Computed values

Formula  Symmetry  System  Method  Remark  Result  observed
Ti-doped wurtzite GaN with Ti on 18.8% of cation sites and charge-compensating vacancies on 6.25% of cation sites  -  no applied stress, one SQS realization with cell contents Ga36Ti9N48  hybrid DFT (HSE06)  this method missed its lab check  computed electronic band gap (counting any defect levels) 3.02 eV  -
Sc-substituted rutile TiO2 (8-f.u. supercell, 2 Sc_Ti, 1 oxygen vacancy)  -  epitaxial (110) film at +2% biaxial strain, lowest in energy of the configurations tested, Imm2  HSE06 on r²SCAN+rVV10 geometries  not checked against measurements; for one orientation of the dopants  computed electronic band gap 3.75 eV  -
ZrO2 + 6.25 at.% Al (cation basis), orthorhombic Pbca, antipolar, with 1.56% of O sites empty to balance the dopant charge  -  epitaxially strained to the (111) plane of the polar phase at +1% biaxial strain, in its own lowest-energy orientation, single Zr30Al2O63 SQS  DFT (PBEsol)  not checked against measurements  computed electronic band gap (counting any defect levels) 3.58 eV  -
anatase TiO2 with 1 V for Ti and 1 N for O in 8 formula units  -  lowest arrangement found, stress-free, space group Cm  DD-PBE0 on r²SCAN+rVV10 geometries  not checked against measurements  computed electronic band gap 2.85 eV  -
monoclinic (P21/c) HfO2 with Ca on 3.12% of the cation sites and compensating vacancies on 1.56% of the O sites  -  clamped to the polar phase's (111) plane at +2% biaxial strain, in its own lowest orientation, one quasi-random Hf31CaO63 cell  DFT (PBEsol)  not checked against measurements  computed electronic band gap (counting any defect levels) 3.69 eV  -
Zn/Ta co-doped rocksalt GaN with 33.3% Zn and 16.7% Ta on the cation sites  -  no applied stress, one SQS realization with cell contents Ga24Zn16Ta8N48  r²SCAN+rVV10  the same calculation in HSE06 missed its lab check  computed electronic band gap (counting any defect levels) 1.64 eV  -
polar Pca2₁ ZrO2 containing Gd on 6.25% of cation sites together with compensating O-site vacancies on 1.56% of O sites  -  (001) film, εxx = εyy = +1%, single SQS cell (Zr30Gd2O63), lowest unconstrained switching pathway found, 32 f.u. switched  HSE06 on r²SCAN+rVV10 geometries  4f levels left out  computed electronic band gap (at the transition state) 5.47 eV  -
polar Pca2₁ HfO2 containing Cd on 3.12% of cation sites together with compensating O-site vacancies on 1.56% of O sites  -  no applied stress, one SQS realization with cell contents Hf31CdO63  DFT (r2SCAN)  not checked against measurements  computed electronic band gap (counting any defect levels) 3.69 eV  -
rutile GeO2  P42/mnm  -  DD-PBE0 on r²SCAN+rVV10 geometries  -  computed electronic band gap 4.29 eV  band gap = 4.68 eV (rutile, 10 K, optical absorption)
perovskite polymorph of CaTiO3  -  -2% biaxial strain in the (110) film plane, Pnma symmetry  DD-PBE0 on r²SCAN+rVV10 geometries  not checked against measurements  computed electronic band gap 3.92 eV  -
wurtzite GaN with Zn on 16.7% of the cation sites and Ta on 8.33% of the cation sites  -  stress-free, one quasi-random Ga36Zn8Ta4N48 cell  r²SCAN+rVV10  the same calculation in HSE06 missed its lab check  computed electronic band gap (counting any defect levels) 1.67 eV  -
antipolar orthorhombic (Pbca) HfO2 with Al on 12.5% of the cation sites, Ge on 6.25% of the cation sites and compensating vacancies on 3.12% of the O sites  -  stress-free, one quasi-random Hf26Al4Ge2O62 cell  HSE06 on r²SCAN+rVV10 geometries  not checked against measurements  computed electronic band gap (counting any defect levels) 5.69 eV  -
tin-doped ZrO2, monoclinic P21/c polymorph, 25% cation-site doping  -  no applied stress, one SQS realization with cell contents Zr24Sn8O64  DFT (r2SCAN)  not checked against measurements  computed electronic band gap (counting any defect levels) 3.95 eV  -
wurtzite-structure GaN with 25% of its cation sites occupied by Sc  -  (0001) epitaxial film, biaxial strain of +2%, alloy modelled by one Ga36Sc12N48 SQS, spatially uniform P reversal passing through hexagonal BN-like layers  HSE06 on r²SCAN+rVV10 geometries  -  computed electronic band gap (at the transition state) 2.99 eV  -
polar orthorhombic (Pca21) Hf0.5Zr0.5O2 with Ge on 3.12% of the cation sites and Ti on 3.12% of the cation sites  -  stress-free, one quasi-random Hf15Zr15GeTiO64 cell  DFT (PBEsol)  not checked against measurements  computed electronic band gap (counting any defect levels) 3.00 eV  -
polar orthorhombic (Pca21) ZrO2 with Mg on 3.12% of the cation sites and compensating vacancies on 1.56% of the O sites  -  (001) film at 0% biaxial strain, one quasi-random Zr31MgO63 cell, uniform polarization reversal with oxygen crossing the cation planes, through Pbcm  HSE06 on r²SCAN+rVV10 geometries  -  computed electronic band gap (at the transition state) 4.89 eV  -